First-principles data

Formula; Symmetry; System; Functional; Remark; Result; experimental value
cubic AsTe; Fm-3m; +1% biaxial strain parallel to (111), zero out-of-plane strain; GGA-PBEsol; -; "mean nearest-neighbour distance 2.938 Å; min. As–1NN distance 2.938 Å; longest As–neighbour distance in the first coordination sphere 2.938 Å"; -
cubic FeTi; Pm-3m; -; GGA-PBEsol; without LO-TO splitting; highest phonon wavenumber at q = 0 (without LO–TO splitting) 251 cm^-1; -
tetragonal NbBiBa2O6; P4/mmm; at 4.5 GPa; LAK; -; near-Fermi-level density of states (DOS, window half-width ≈ 0.2 eV) 0.123 states/eV per atom; -
monoclinic ordered In0.25Ga0.75As0.75Sb0.25; Cm; under uniaxial strain of +4.5% in the [001] direction, other dimensions fixed; GGA-PBEsol; -; "elastic strain energy 16.28 meV per atom; uniaxial tensile stress (negative in compression) 4.436 GPa"; -
monoclinic NiMnY2O6; P21/c; -; r²SCAN; -; maximum local spin moment 2.980 μ_B; ordered moment 3.12 μB (for Mn, 10 K, neutron powder diffraction)
tetragonal ordered Zr0.5Ti0.5S2; P-4m2; at 16 GPa; PET-OMat-S (machine-learned potential); -; volume 17.2 Å³ per atom; -
trigonal Zn2CaSb2; P-3m1; -; DFT-LDA; -; near-Fermi-level density of states (DOS, window half-width ≈ 0.2 eV) 0.051 states/eV per atom; -
cubic NiNbSi; F-43m; -; MACE-MPA-0 (machine-learned potential); -; "aggregate compressional wave velocity VP 6.396 km s⁻¹; transverse sound velocity vt of the polycrystalline aggregate 3.261 km s⁻¹; Debye characteristic temperature from elastic data 440.4 K"; -
HgZn2SeTe2; P3m1; -; PET-OMAD-S (machine-learned potential); -; volume 28.2 Å³ per atom; -
tetragonal ScMgKN2; P-4m2; under uniaxial strain of +2.4% in the [001] direction, other dimensions fixed; GGA-PBEsol; -; "mean nearest-neighbour distance 2.306 Å; min. Mg–1NN distance 2.121 Å; longest Mg–neighbour distance in the first coordination sphere 2.121 Å"; -
rock-salt KBr; -; -; GGA-PBE; -; hole effective mass mh* harmonically averaged over directions 1.444 m₀; -
monoclinic FeGeO3; C2/c; under biaxial strain of +1.5% in the (001) plane; GGA-PBE; -; "near-Fermi-level density of states (DOS, window half-width ≈ 0.4 eV) 0.164 states/eV per atom; spin polarization around the Fermi energy -97.11 %; maximum local spin moment 3.344 μ_B; elastic strain energy 1.767 meV per atom; mean biaxial stress (tension positive) 1.513 GPa"; -
Pb2FeNbO6; Amm2; -; rSCAN; -; "near-Fermi-level density of states (DOS, window half-width ≈ 0.2 eV) 0.087 states/eV per atom; spin polarization around the Fermi energy -53.26 %; maximum local spin moment 4.105 μ_B"; PbFe0.5Nb0.5O3 (alloy, rhombohedral perovskite, R3): ordered moment 0.8 μB (polycrystal, for Fe, 77 K, neutron diffraction)
hexagonal PtMg2; P6222; -; SevenNet-l3i5 (machine-learned potential); without LO-TO splitting; highest phonon wavenumber at q = 0 (without LO–TO splitting) 261 cm^-1; -
orthorhombic Cu4Au3; Imm2; under biaxial strain of -1% in the (001) plane; GGA-PBEsol; -; calculated band gap 0.00 eV; -
rock-salt NbC; Fm-3m; -; DFT-LDA; -; near-Fermi-level density of states (DOS, window half-width ≈ 0.2 eV) 0.364 states/eV per atom; -